Q: What does isotropic Eliashberg theory in r²SCAN give for ZnCoNb4 (P4/mcc)?
A: The Tc (iso. Eliashberg, r2SCAN) is 5.3 K.

Q: What does isotropic Eliashberg theory in r²SCAN give for ScMo2B6 (R-3m)?
A: The Tc (iso. Eliashberg, r2SCAN) is 7.1 K.

Task: estimate the isotropic Eliashberg theory in r²SCAN result for Th2Ge (I4/mcm).
Answer: Tc (iso. Eliashberg, r2SCAN) 0.0 K

Q: What does isotropic Eliashberg theory in r²SCAN give for PbRuZr6Se (P-6)?
A: The Tc (iso. Eliashberg, r2SCAN) is 2.5 K.

Task: estimate the isotropic Eliashberg theory in r²SCAN result for IrHf2Si2 (P4/mbm).
Answer: Tc (iso. Eliashberg, r2SCAN) 0.0 K

Task: estimate the isotropic Eliashberg theory in r²SCAN result for ZnRe (P-6m2).
Answer: Tc (iso. Eliashberg, r2SCAN) 3.7 K

Q: What does isotropic Eliashberg theory in r²SCAN give for Cu2Ba (P6/mmm)?
A: The Tc (iso. Eliashberg, r2SCAN) is 0.0 K.

Q: What does isotropic Eliashberg theory in r²SCAN give for Ga4NbZr7 (P-3m1)?
A: The Tc (iso. Eliashberg, r2SCAN) is 1.0 K.

Q: What does isotropic Eliashberg theory in r²SCAN give for TlHg3 (Pm-3m)?
A: The Tc (iso. Eliashberg, r2SCAN) is 3.1 K.

Task: estimate the isotropic Eliashberg theory in r²SCAN result for AlAuSr (Pnma).
Answer: Tc (iso. Eliashberg, r2SCAN) 0.0 K

Q: What does isotropic Eliashberg theory in r²SCAN give for SnAgNa2 (F-43m)?
A: The Tc (iso. Eliashberg, r2SCAN) is 0.3 K.

Q: What does isotropic Eliashberg theory in r²SCAN give for CuSiP2 (I-42d)?
A: The Tc (iso. Eliashberg, r2SCAN) is 3.1 K.

Q: What does isotropic Eliashberg theory in r²SCAN give for Be2CuCo (I4/mmm)?
A: The Tc (iso. Eliashberg, r2SCAN) is 0.0 K.

Task: estimate the isotropic Eliashberg theory in r²SCAN result for AlLa3O (Pm-3m).
Answer: Tc (iso. Eliashberg, r2SCAN) 0.0 K

Task: estimate the isotropic Eliashberg theory in r²SCAN result for RaBaPt2 (P-6m2).
Answer: Tc (iso. Eliashberg, r2SCAN) 0.0 K

Q: What does isotropic Eliashberg theory in r²SCAN give for BaSn3 (P63/mmc)?
A: The Tc (iso. Eliashberg, r2SCAN) is 2.7 K.

Task: estimate the isotropic Eliashberg theory in r²SCAN result for Be3Ru (P63/mmc).
Answer: Tc (iso. Eliashberg, r2SCAN) 6.0 K

Q: What does isotropic Eliashberg theory in r²SCAN give for cubic ZrP?
A: The Tc (iso. Eliashberg, r2SCAN) is 5.9 K.

Q: What does isotropic Eliashberg theory in r²SCAN give for InPd2Y (Fm-3m)?
A: The Tc (iso. Eliashberg, r2SCAN) is 1.3 K.

Task: estimate the isotropic Eliashberg theory in r²SCAN result for Au4AgSr (F-43m).
Answer: Tc (iso. Eliashberg, r2SCAN) 0.1 K

Task: estimate the isotropic Eliashberg theory in r²SCAN result for CuLaSb2 (P4/nmm).
Answer: Tc (iso. Eliashberg, r2SCAN) 1.2 K
When CuLaSb2 (P4/nmm) is measured, the superconducting temperature is 1 K (by resistivity, magnetisation and heat capacity, on a single crystal).

Q: What does isotropic Eliashberg theory in r²SCAN give for PdLiTe (F-43m)?
A: The Tc (iso. Eliashberg, r2SCAN) is 1.4 K.

Q: What does isotropic Eliashberg theory in r²SCAN give for LaCd2 (P6/mmm)?
A: The Tc (iso. Eliashberg, r2SCAN) is 3.8 K.

Q: What does isotropic Eliashberg theory in r²SCAN give for BiTh2 (I4/mmm)?
A: The Tc (iso. Eliashberg, r2SCAN) is 0.0 K.